Compound, Symmetry, Case, Method, Remark, Calculated electronic band gap [eV], experiment
CeSF, P4/nmm, "(001) surface, 13.8 Å film", DFT-PBEsol, -, 0.00, bulk CeSF (P4/nmm): band gap 2.08 eV (optical absorption edge)
monoclinic ordered Tl₂S₀.₅Se₀.₅, C2/m, "(010) surface, 6.5-Å-thick slab", DFT-PBEsol, -, 0.57, -
cubic NiCuZnAl, F4̄3m, "(110) surface, 4.1-Å-thick slab", DFT (LDA), -, 0.00, -
monoclinic HgZn₂Se₃, Cc, "(010) surface, 12.3-Å-thick slab", r²SCAN+rVV10, -, 1.40, -
tetragonal Zr₄PtCu, P4/mmm, -, DFT-HSE06, -, 0.00, -
Y₃ScIn₄, -, "thin (110)-oriented layer, thickness ≈ 10 Å", DFT (LDA), -, 0.00, -
WNi3Zn2, P4/mmm, "(101) surface, 5.1 Å film", DFT-HSE06, -, 0.00, -
TiV₆Mo₅, -, "thin (010)-oriented layer, ~13 Å thick ({110} of the parent cubic lattice), outermost V replaced by Ta", DFT-r2SCAN, -, 0.00, -
tetragonal BaMnPF, P4/nmm, "(100) surface, 3.9-Å-thick slab", r²SCAN+rVV10, -, 0.00, -
Nb5Au, Cmmm, -, DFT-r2SCAN, -, 0.00, -
laurite (ruthenium(IV) sulfide), -, "(110) surface, 7.9-Å-thick slab", HSE06@PBE, -, 0.62, "RuS2 (pyrite, Pa-3): band gap 1.25 eV (n-type)"
tetragonal ordered MgSe₀.₈Te₀.₂, I4̄m2, "(100) surface, 6.4-Å-thick slab", WC, -, 2.23, -
CaBi2O4, C2/m, "(110) surface, 13.3 Å film", DFT-PBEsol, -, 1.96, -
tetragonal Ta₈Au, I4/mmm, "(110) surface, 20.4-Å-thick slab", DFT-HSE06, -, 0.00, -
tetragonal In₂GaAsSb₂, I4̄m2, "(100) surface, 11.0-Å-thick slab", mBEEF, -, 0.60, -
tetragonal IrPt₃, P4/nmm, "(100) surface, 8.2-Å-thick slab", DFT-HSE06, -, 0.00, -
tetragonal ScNi₂P₂, I4/mmm, -, DFT-HSE06, -, 0.00, -
ScTeI, Pmmn, "sheet, 2 layers", rVV10, -, 0.71, -
MgHfPt2Sb2, I-42d, -, r²SCAN+SOC, doubtful: so small a gap may close between the k-points, 0.04, -
hexagonal KYO₂, P6₃/mmc, "(112̄0) surface, 3.4-Å-thick slab", DFT-HSE06, -, 3.70, -
rhombohedral BaSrSbI, R3m, -, DFT-HSE06, -, 1.75, -
orthorhombic ordered In₀.₅Ga₀.₅P, Pmc2₁, "(010) surface, 13.9-Å-thick slab", GW (G0W0 from r²SCAN), -, 2.06, In0.5Ga0.5P (phase not stated): band gap 1.83 eV (p-type)
tetragonal HfAg₃, P4/nmm, "(100) surface, 9.6-Å-thick slab", DFT-HSE06, -, 0.00, -
trigonal RuRhCoAl, P3m1, "(112̄0) surface, 8.2-Å-thick slab", DFT-PBEsol, -, 0.00, -
monoclinic K₂BaCd₂Te₄, C2/m, -, HISS, -, 2.31, -
monoclinic ScBiSb₂Se₆, Cm, "2D form, 2-layer", HSE06+D3, -, 0.83, -
monoclinic Tl₂ReCl₂Br₄, C2/m, -, HSEsol, not the ground state, 2.20, -
Ni₅GeAs₂, -, "thin (001)-oriented layer, about 11 Å thick, orientation given in the ordered crystal's axes, with phosphorus in place of the outermost arsenic", HSE12s+SOC, -, 0.00, -
Ca₃PtAl₃Sn₂, -, "thin (101̄0)-oriented layer, about 12 Å thick, orientation given in the ordered crystal's axes, with magnesium in place of the outermost calcium", DFT-r2SCAN, -, 0.00, -
Ni3CuAl3, R3m, -, DFT-HSE06, -, 0.00, -
monoclinic ZrSnTe₄, P2/m, "2D form, 1 monolayer", HISS, -, 0.00, -
orthorhombic Hf₂TiCu₃Ga₃, Amm2, -, DFT-r2SCAN, -, 0.00, -